{"formula": "MoN2", "sg": "Fd-3m", "xc": "BLYP", "minimum optical phonon frequency ω_min at the Γ point (imaginary modes negative) [cm^-1]": 76.74}
{"formula": "AlB2-type calcium disilicide", "case": "at 10 gigapascals", "experiment": "CaSi2 (P-3m1) at ambient pressure: volume 22.25 Å³/atom (diffraction)", "xc": "LDA", "volume [Å^3/atom]": 17.1}
{"formula": "CdZn3S3Te", "sg": "P3m1", "xc": "r2SCAN+D4", "heat of formation [eV atom⁻¹]": -0.78}
{"formula": "Al-Ni compound Al3Ni2", "sg": "Immm", "case": "ε_biax = +2% in the (100) plane", "xc": "PET-MAD-S 1.6 (machine-learned potential)", "remark": "without LO-TO splitting", "highest Γ-point phonon frequency [cm^-1]": 344}
{"formula": "beryllium zinc selenide (BeZn3Se4)", "sg": "I-42m", "xc": "PET-MAD-S 1.6 (machine-learned potential)", "heat of formation [eV atom⁻¹]": -0.89}
{"formula": "aluminium antimonide (AlSb)", "sg": "F-43m", "case": "ε_biax = -1.5% in the (110) plane", "xc": "AM05", "elastic strain energy [meV/atom]": 4.538, "average in-plane normal stress (+ tensile, − compressive) [GPa]": -1.675}
{"formula": "strontium zirconium manganese oxide (Sr2ZrMnO6)", "sg": "Fm-3m", "xc": "HSE06", "remark": "not the ground state", "volume [Å^3/atom]": 12.3}
{"formula": "AgCuIn", "sg": "I4mm", "case": "-4.5% biaxial strain in the (100) plane", "xc": "PET-MAD-S 1.6 (machine-learned potential)", "remark": "without LO-TO splitting", "highest Γ-point phonon frequency [cm^-1]": 172}
{"formula": "elemental bismuth-I", "case": "+1.5% uniaxial strain parallel to [1-100]", "xc": "HSE12s", "minimum optical phonon frequency ω_min at the Γ point (imaginary modes negative) [cm^-1]": 87.38}
{"formula": "yttrium copper silicide (YCuSi)", "sg": "P4/nmm", "xc": "BEEF-vdW", "density of states within about 0.2 eV of the Fermi energy [states/eV per atom]": 0.353}
{"formula": "Ca-Zn-In compound CaZn2In", "sg": "P4/mmm", "xc": "LDA", "remark": "doubtful", "average Fermi velocity [10⁵ m/s]": 7.776}
{"formula": "Ca2HgNBi", "sg": "P4/mmm", "xc": "r2SCAN", "bulk modulus B_0 [GPa]": 63}